Computed values

| Formula | Space group | Case | Functional | Remark | Result | observed |
|---|---|---|---|---|---|---|
| LiAg2Ge | Fm-3m | - | PET-OMat-S (machine-learned potential) | - | bulk modulus 65 GPa | - |
| SiSn | P63/mmc | - | GGA-PBE | doubtful | energy relative to the Cm structure 64.28 meV/atom | - |
| RuNi2Cu2 | C2/m | -1.5% biaxial strain parallel to (100) | GGA-PBEsol | - | lattice constant a 7.936 Å; lattice constant b 3.493 Å; lattice constant c 5.574 Å; density 10.12 g/cm³; mean distance to the nearest neighbour 2.472 Å; shortest distance from Ni to its first shell of neighbours 2.471 Å | - |
| TaNbWC3 | P3m1 | - | GGA-PBEsol | - | volume 10.7 Å³/atom | - |
| SrSnO2 | P4mm | - | rev-vdW-DF2 | without LO-TO splitting | highest zone-center phonon 363 cm-1 | - |
| AlPO4 | I-4 | - | GGA-PBEsol | - | density 2.141 g/cm³; lattice constant a 5.050 Å; lattice constant c 7.417 Å; mean distance from the Al site to its 4 nearest neighbours 1.743 Å | AlPO4 (phase not stated): density 2.57 g/cm³ (single crystal) |
| CoCu3 | Pmmm | - | DFT-LDA | - | volume 10.7 Å³/atom | - |
| Li2AgBi | Cmcm | - | PBEsol+D3 | - | formation energy -0.29 eV/atom | - |
| InSe | P63/mmc | - | PBE+rVV10L | doubtful | mean Fermi velocity 6.356 10⁵ m/s | - |
| BiFe2AlO6 | R3 | -1.5% biaxial strain parallel to (0001) | GGA-PBE | - | electron effective mass 1.75 m_e | - |
| ordered Sn0.5Ge0.5 | P3m1 | -1.2% biaxial strain parallel to (0001) | PET-OMat-S (machine-learned potential) | - | energy relative to the unstrained cell 2.696 meV/atom; mean in-plane stress, positive in tension -1.185 GPa | - |
| vacancy-ordered double perovskite Rb2PtCl6 | Fm-3m | - | PET-OMat-S (machine-learned potential) | - | volume 29.8 Å³/atom | volume 26.81 Å³/atom (diffraction) |
| InGaAl2AsP2Sb | Pm | shear strain of +2.25% between the [001] and [010] directions | HSE06@PBE | - | computed smallest direct gap 0.932 eV | - |
| ordered SnS1.5Se0.5 | Cm | - | BLYP+D3(BJ) | doubtful | electron effective mass 0.33 m_e | - |
| Ca4Sc2Mn2O11 | P4/mmm | - | GGA-PBE | not the ground state | largest spin moment on one atom 2.267 μB | - |
| MgZn3S2Se2 | P3m1 | under 8 GPa pressure | GLLB-SC | - | electron effective mass 0.21 m_e | - |
| rhombohedral SnTe | - | - | PET-OMAD-S (machine-learned potential) | - | volume 31.0 Å³/atom | SnTe (Fm-3m): volume 31.55 Å³/atom (diffraction) |
| TaNbN2 | P-6m2 | at 3 GPa | MS2 | - | density of states at the Fermi level 0.173 states/eV per atom; mean Fermi velocity 4.635 10⁵ m/s | - |
| Zr2WTiSi4 | Pm | uniaxial [100] strain of -0.8% | RPBE | - | density of states within about 0.2 eV of the Fermi level 0.542 states/eV per atom | - |
| Ga3Al2P2Sb3 | Cm | - | GGA-PBEsol | - | hole mass (harmonic mean over directions) 0.243 m_e | - |
| WTa2N3 | P-6m2 | - | GGA-PBEsol | - | volume 10.5 Å³/atom | - |
| VC | P-6m2 | +2% biaxial strain in the (0001) plane, other dimensions held | r²SCAN | - | lowest optical phonon at the zone centre (negative if imaginary) 408.0 cm⁻¹ | - |
| TaFe2 | Fd-3m | - | r²SCAN | - | magnetic moment 1.26 μB/atom | - |
| NaLiGa2Te4 | I-4 | - | GGA-PBEsol | - | lattice constant a 6.739 Å; lattice constant c 11.15 Å; density 4.459 g/cm³; mean distance to the nearest neighbour 2.691 Å | - |
| Al2InGaO6 | R3 | - | GGA-PBEsol | - | lattice constant a 5.035 Å; lattice constant c 13.43 Å; density 5.654 g/cm³; mean distance to the nearest neighbour 1.922 Å; shortest distance from Al to its first shell of neighbours 1.889 Å; longest distance from Al to its first shell of neighbours 2.008 Å | - |
| HfSiO4 | F-43m | - | GGA-PBE | - | electron effective mass 0.64 m_e | - |
| A15 V3Ge | Pm-3n | - | GGA-PBEsol | - | formation energy -0.38 eV/atom | formation enthalpy -141.2 kJ/mol (cubic, 298 K) |
| Bi3SbS3Te3 | R3m | - | PBE+D3(BJ) | - | formation energy -0.28 eV/atom | - |
| hexagonal Ta5Si3 | P63/mcm | -2% biaxial strain in the (0001) plane | r2SCAN+rVV10 | - | density of states within about 0.4 eV of the Fermi level 0.539 states/eV per atom | - |
| Ga3Al2SbAs4 | R3m | - | GFN1-xTB (tight binding) | - | volume 24.0 Å³/atom | - |
| SC16 GaAs | Pa-3 | -1.5% biaxial strain parallel to (111) | Tersoff (force field) | - | energy relative to the unstrained cell -22.45 meV/atom; mean in-plane stress, positive in tension -1.079 GPa | - |
| Cs2SnSiO4 | P-3m1 | - | r²SCAN | - | density of states within about 0.2 eV of the Fermi level 0.334 states/eV per atom | - |